Crystal  Symmetry  Case  measured  Theory  Remark  Result
inverse spinel MgIn2S4  #74  -  -  r²SCANh  -  bulk modulus B 77 GPa
CaF2  #225  -  zone-centre TO phonon = 257 cm⁻¹ (fluorite, F1u mode, infrared)  BLYP  -  TO phonon frequency at Γ 224 cm^-1
ZrS3  P21/m  -  -  MS2  -  V/N 21.9 A^3/atom
Ti5Ge3  #193  -  formation enthalpy = -558.4 kJ/mol (powder, 298 K, Knudsen effusion mass spectrometry)  LAK  -  formation energy -0.67 eV per atom
rhombohedral Sb2Te3  #166  -  volume = 31.24 Å³/atom (diffraction)  MACE-MPA-0 (a learned potential that was trained on PBE), at its own relaxed structure and not DFT's  -  V/N 34.1 A^3/atom
rock-salt CoO  -  cell and ions relaxed in r2SCAN+U  refractive index = 2.3 (at 589 nm)  r²SCAN+U with independent particles and G0W0's gap, at long wavelengths  -  n 2.32; linear birefringence 0.0281
body-centered cubic Ba  -  -  longitudinal speed of sound = 2.16 km/s, transverse speed of sound = 1160 m/s (W type (bcc)), Debye temperature = 110 K (compiled low-temperature limit)  PBE  -  longitudinal acoustic velocity (v_L) 2.13 km s⁻¹; v_T 1.25 km s⁻¹; θ_D 98.6 K
Cu2CoSnS4  I-42m  -  volume = 19.63 Å³/atom (diffraction)  r2SCAN  -  V/N 19.4 A^3/atom
MoPt2-type VPt2  #71  -  formation enthalpy = -0.3856 eV/atom (direct synthesis calorimetry at 1473 K)  vdW-DF3-opt2  -  formation energy -0.56 eV per atom
hexagonal Pd2Ge  -  -  -  HSE06  -  magnetic moment 0.00 μB per atom
orthorhombic GdFeO3  -  -  -  vdW-DF2  -  spin contribution to the Gd magnetic moment 6.80 μ_B; spin contribution to the Fe magnetic moment 2.43 μ_B
rock-salt AgCl  -  at the r2SCAN geometry  band gap = 3.2 eV (298 K)  HISS  -  computed bandgap 3.14 eV
orthorhombic Sb2Se3  -  -  formation enthalpy = -127.6 kJ/mol (orthorhombic, 298 K)  HSE06  -  formation energy -0.27 eV per atom
CsCl-type TlI  Pm-3m  -  TlI (Cmcm): formation enthalpy = -124.2 kJ/mol (298 K)  LDA  -  formation energy -0.53 eV per atom
vacancy-ordered double perovskite Cs2SnBr6  -  at the r2SCAN+rVV10 geometry  -  HSE06  -  computed E_g (direct) 2.36 eV
corundum-type V2O3  -  -  -  SCAN  in its own antiferromagnetic order  magnetic moment 0.00 μB per atom
orthorhombic LaGaO3  -  -  bulk modulus = 165 GPa (second-order Birch-Murnaghan fit to published V-P data)  HSE06  -  bulk modulus B 178 GPa
Fe2TiO4  #74  -  Fe2TiO4 (spinel, Fd-3m): formation enthalpy = -356 kcal/mol (298 K)  LAK  -  formation energy -2.24 eV per atom
BaY2CuO5  #62  -  formation enthalpy = -2660 kJ/mol (orthorhombic Pnma, 298 K, dissolution calorimetry)  PBE+D3  -  formation energy -2.78 eV per atom
γ-CuCl  -  -  zone-centre TO phonon = 172 cm⁻¹ (zincblende)  MS2  -  TO phonon frequency at Γ 148 cm^-1
post-perovskite CaIrO3  -  -  -  AM05  -  aggregate shear modulus 71.6 GPa; isotropic Young's modulus 188 GPa; Poisson's ratio (polycrystalline average) 0.315; c11 382 GPa; c12 97.4 GPa; c13 70.7 GPa
La2S3  Pnma  -  formation enthalpy = -1287 kJ/mol (orthorhombic)  optB86b-vdW  -  formation energy -2.33 eV per atom
rock-salt NaI  -  -  refractive index = 1.7745 (at 589 nm, 298 K)  PBE0  of the electrons alone, at long wavelengths  n 1.77; linear birefringence 0.000
H4B2O4  #14  -  volume = 8.98 Å³/atom (273 K, diffraction)  MACE-MPA-0 (a learned potential that was trained on PBE), at its own relaxed structure and not DFT's  -  V/N 11.3 A^3/atom